Calculated properties

Calculations on YAlO (P4/nmm) with r²SCAN yield a shear modulus of elasticity of 31 GPa and a Young's modulus of 84 GPa. Calculations on monoclinic Sr2CaWO6 with Boltzmann equation in the hybrid HSE06 yield an off-diagonal fraction κ_OD/κ_L at 300 K from phonon Boltzmann transport at the HSE06 level of 15.72 %, a ratio of largest to smallest principal lattice thermal conductivity at 300 K from the phonon Boltzmann equation at the HSE06 level of 1.17, a phonon thermal conductivity κ_ph in the direction where it is lowest, from the Boltzmann equation with HSE06 at 300 K of 2.41 W/mK, a mode-averaged relative phonon linewidth ⟨Γ/ω⟩ (HSE06 + BTE, 300 K) of 3.40 % and an orientation-averaged phonon thermal conductivity at 300 K calculated with the HSE06 hybrid functional of 2.6 W/mK. Calculations on cristobalite-like boron orthophosphate with r²SCAN yield an average volume per atom of 10.5 Å^3/atom. Experimentally, it has a volume of 10.38 Å³/atom (diffraction). Calculations on Ta5Fe6GeSb4 (No. 1) with r²SCAN yield a ΔH_f of -0.09 eV per atom. With HSE, we obtain for SnS (P4/nmm) a calculated E_g of 0.57 eV. Experimentally, SnS (α, herzenbergite) has a band gap of 1.1 eV (bulk). With r²SCAN, we obtain for CoNi3Si8 (I4/mmm) a bulk modulus of 179 GPa. Calculations on MgSc7N8 (No. 225) with r²SCAN yield an average volume per atom of 11.3 Å^3/atom. Calculations on Ti2NbO (No. 4) with r2SCAN+rVV10 yield a ΔH_f of -1.50 eV per atom. With r²SCAN, we obtain for AcPaO4 (No. 166) a bulk modulus of 179 GPa. With r²SCAN, we obtain for Mg3Al3B10O (No. 160) a net spin moment of 0.00 μB/atom. With phonons at Γ and the response to a field (r2SCAN+rVV10), we obtain for CdSb2 (P21/c) a static relative permittivity supplied to AMSET of 15.4 and a ħω_po of 11 meV. With r²SCAN, we obtain for Sr3N (R-3c) an average volume per atom of 37.6 Å^3/atom. With r²SCAN, we obtain for Se5S (No. 5) a density of 4.08 g/cm3, a formation energy ΔE_cp relative to the most competing phases of 18 meV atom⁻¹ and an atomization energy per atom of 2.58 eV per atom. Calculations on a (11-20)-oriented surface of Cs4BeBiSb (No. 160) with r2SCAN+rVV10 yield a specific surface energy of 0.29 J m⁻². Calculations on Pd2Cu11Zn7 (No. 123) with r²SCAN yield a calculated E_g of 0.00 eV. With r2SCAN+rVV10, we obtain for Li2PbSnBi4Sb2 (No. 160) a net spin moment of 0.00 μB/atom.